We ran PET-OMAD-S (machine-learned potential) on CdZnSeTe [R3m] and found that its ΔHf is -0.31 eV/atom. When Ga₇N₂P₅ [R3m] (+0.5% biaxial strain in the (0001) plane) is calculated with DFT-PBEsol, the cell volume per atom is 17.6 Å3/atom. We ran DFT (r2SCAN) on rock salt ZnTe and found that its cell volume per atom is 23.6 Å3/atom. In experiments on ZnTe (F-43m), the volume is 28.22 Å³/atom (diffraction). We ran DFT (LDA) on ScIn₂AlO₆ [P6̄m2] and found that its bulk modulus B0 is 191 GPa. We ran DFT-PBEsol on B2 CoAl (+0.75% uniaxial strain along [001]) and found that its density of states within about 0.2 eV of the Fermi energy is 0.411 states/eV per atom, its E_strain is 0.483 meV/atom and its uniaxial stress σ (positive in tension) is 1.728 GPa. We ran PBE+D3(BJ) on InS [P6₃/mmc] (remark: without LO-TO splitting) and found that its highest Γ-point phonon frequency is 289 cm⁻¹. When InS (Pnnm) is measured, the highest zone-centre phonon is 317.6 cm⁻¹ (single crystal, 300 K, Raman scattering). We ran DFT-PBE on a two-dimensional structure of Cd₂PCl (+0.8% uniaxial strain in its plane, at right angles to a shortest lattice vector) (remark: doubtful) and found that its work function Φ is 4.58 eV. We ran DFT-PBEsol on Si₂CGe [R3m] and found that its N(EF) is 0.230 states/eV per atom and its mean Fermi velocity ⟨vF⟩ is 8.261 10⁵ m/s. We ran PET-MAD-S 1.6 (machine-learned potential) on In₇P₄As₃ [Cm] and found that its bulk modulus B0 is 61 GPa. We ran DFT (r2SCAN) on Mg₂ZnO₃ [P3̄m1] (remark: without LO-TO splitting) and found that its highest Γ-point phonon frequency is 635 cm⁻¹. We ran r2SCAN+D3(BJ) on In₃Ga₂AlSb₆ [Cm] and found that its ΔHf is -0.19 eV/atom. We ran WC on a two-dimensional structure of Nb₃WS₄Se₄ (+2% uniaxial strain in its plane, at right angles to a shortest lattice vector) and found that its density of states within about 0.2 eV of the Fermi energy is 0.616 states/eV per atom.